Simulation summary

PBEsol predicts that ordered HfTe0.25Se0.75 in C2, monoclinic (biaxially strained by +1.6% in the (010) plane) has a strain energy of 7.079 meV atom⁻¹ and a mean biaxial stress (tension positive) of 3.606 GPa.

HSE06+D3(BJ) gives ordered VS0.5Se1.5 in Pmm2, orthorhombic a magnetic moment per atom of 0.3 μ_B/atom.

MACE-MPA-0 (machine-learned potential) predicts that the palladium gallium phosphide Pd5GaP in P4/mmm, tetragonal has a polycrystalline shear modulus in the Voigt-Reuss-Hill approximation of 57.32 GPa, a Young's modulus E in the Hill approximation of 152.8 GPa, an elastic tensor component C11 of 209.7 GPa, an elastic tensor component C12 of 134.6 GPa, an elastic tensor component C13 of 115.2 GPa and an elastic tensor component C33 of 218.5 GPa.

PBEsol predicts that the scandium lead germanide Sc2Pb3Ge in Pm, monoclinic (remark: doubtful: it relaxed to a cell whose proportions differ from the given one's by over 8%) has a density of states within about 0.2 eV of the Fermi energy of 0.548 states/eV per atom.

r²SCAN gives CaSeO4 in I41/a a calculated direct band gap of 4.356 eV.

OFR2 predicts that CeAu2Ga2 intermetallic in I4/mmm, tetragonal has an E_form of -0.6 eV/atom.

LAK predicts that Bi2ClInS4 in C2/m, monoclinic has a calculated Eg of 2.4 eV.

r²SCAN predicts that the niobium palladium silicide NbPdSi in Pnma, orthorhombic (biaxially strained by -2.4% in the (010) plane) (remark: doubtful: the average over energy may be far from the value at the Fermi level itself, and can even change the other way) has a density of states within about 0.4 eV of the Fermi energy of 0.528 states/eV per atom.

r²SCAN predicts that IrNi6Ag intermetallic in P4/mmm, tetragonal has an average volume per atom of 12 Å³ per atom.

PBEsol predicts that ZrFeRhIn intermetallic in F-43m, cubic has an elastic tensor component C44 of 97.18 GPa, a νH of 0.294, a longitudinal sound speed in the polycrystalline material of 5.581 km s⁻¹, a vt (polycrystal) of 3.014 km s⁻¹ and a Debye temperature from elastic wave velocities of 400.0 K.

PBEsol predicts that MnRh in Pmma (remark: not the ground state; doubtful) has a ρ_calc of 10.98 g/cm3, a mean NN distance of 2.492 angstrom, a cell parameter a of 4.078 angstrom, a lattice constant b of 2.593 angstrom, a c-axis lattice parameter of 4.514 angstrom and an average Mn-site bond length (12 nearest neighbors) of 2.556 angstrom.

rSCAN gives Zn2Ge2Sb3P in C2 (remark: doubtful: it includes the strain energy of another functional's geometry) an E_form of -0.1 eV/atom.

HSE06 predicts that BaPt4Ag intermetallic in F-43m, cubic has a calculated Eg of 0.0 eV.

r²SCAN gives CoCu2Al3 in P4/mmm a magnetic moment per atom of 0.1 μ_B/atom.

LDA gives the manganese boride MnB4 in Immm, orthorhombic (shear strain of +4.5% between the [001] and [100] directions) a calculated Eg of 0.0 eV.

LDA predicts that CoITe in P21/m, monoclinic (remark: doubtful) has a hole eff. mass (directional harmonic avg.) of 1.126 m0.

AM05 predicts that Mg4MnSTe4 in I-4, tetragonal (remark: doubtful) has a hole eff. mass (directional harmonic avg.) of 0.541 m0.

PBEsol predicts that Rb2GeSb2 in Ibam has a lowest zone-centre optic mode frequency (negative when imaginary) of 38.75 1/cm.

MACE-MPA-0 (machine-learned potential) gives Ni5Ag3In4 intermetallic in P3m1, trigonal an average volume per atom of 16 Å³ per atom.

r²SCAN+rVV10 predicts that CrNiCo4Al2 in R-3m has a density of states within about 0.2 eV of the Fermi energy of 0.611 states/eV per atom, a spin polarization near the Fermi level of 26.72 % and a maximum local spin moment of 1.594 Bohr magnetons.

SevenNet-0 (machine-learned potential) predicts that SrNb2O6 in P-31m (-2.4% biaxial strain in the (0001) plane) has an average volume per atom of 15 Å³ per atom. In the lab, unstrained SrNb2O6 (P21/c) shows a volume of 13.18 Å³/atom (diffraction).

PBE0 gives AuBr4Cl2Cs2Cu in I4/mmm, tetragonal (under uniaxial strain of -2% in the [100] direction) a calculated direct band gap of 1.870 eV.

HSE06+D3(BJ) gives C4H9NO2Se in P-1, triclinic (under uniaxial strain of +1% in the [010] direction) a calculated direct band gap of 5.214 eV and a hole eff. mass (directional harmonic avg.) of 2.548 m0.

PBEsol predicts that La2CdZnBi2O2 in P-4m2 has a calculated direct band gap of 0.299 eV.